Simulation summary

- ordered Ge0.5Sn0.5S1.5Se0.5 (space group Pm, No. 6): HSE06+D3(BJ) calculated E_gap 1.10 eV
- scheelite-type scandium vanadate (space group I41/a, No. 88), (001) in-plane biaxial strain of -1.5%: HSE06 calculated E_gap 4.17 eV; vs experiment: unstrained ScVO4 (I41/amd): optical gap 3.49 eV (77 K, lowest band of the luminescence excitation spectrum)
- Ba1 Bi1 Cl1 O2 (space group Cmcm, No. 63): HSEsol calculated E_gap 4.24 eV; vs experiment: band gap 3.71 eV (powder, UV-vis diffuse reflectance)
- half-Heusler MgPdSb (space group F-43m, No. 216): r2SCAN+SOC calculated E_gap 0.00 eV
- S2 Se1 Te3 Zn6 (space group P3m1, No. 156): HSE06 calculated E_gap 1.28 eV
- AlVO4 (space group Cmcm), on the lattice of ScVO4: r2SCAN+rVV10 calculated E_gap 3.06 eV
- Cl3 Cs2 I1 Sn1 (space group I4mm, No. 107): GGA-PBEsol calculated E_gap 1.34 eV
- MnNi5P (space group P4/mmm): HSE06 calculated E_gap 0.00 eV
- gamma′-tetranickel nitride, (001) in-plane biaxial strain of -1.2%: r²SCAN calculated E_gap 0.00 eV
- Cl4 O1 Os1 Tl1 (space group C2/m, No. 12), (100)-plane biaxial strain: +3%, cell clamped out of plane: HISS calculated E_gap 0.00 eV
- fluorite-type strontium chloride, (001)-plane biaxial strain: -4.5%, cell clamped out of plane: GW (G0W0 from PBE) calculated E_gap 7.72 eV; vs experiment: unstrained SrCl2 (Fm-3m): band gap 7.5 eV
- B1 Cl1 Se1 (space group Amm2, No. 38), +2% uniaxial deformation along [010]: HISS calculated E_gap 3.38 eV